DFT results

Formula; Space group; Case; Method; Remark; Cell volume per atom [Å³/atom]; experiment
wurtz-stannite Cu2CdSiS4; -; -; r2SCAN; -; 19; volume 19.24 Å³/atom (diffraction)
YAu2Al; Fm-3m, #225; -; MS-PBEl; -; 19; -
ZrTiPbN2; Cmcm; -; SevenNet-l3i5 (machine-learned potential); doubtful: it relaxed to a cell whose proportions differ from the given one's by over 8%; 17; -
Cu2HgGeS2Te2; Fmm2, #42; +0.8% (010) biaxial strain; PBEsol; -; 24; -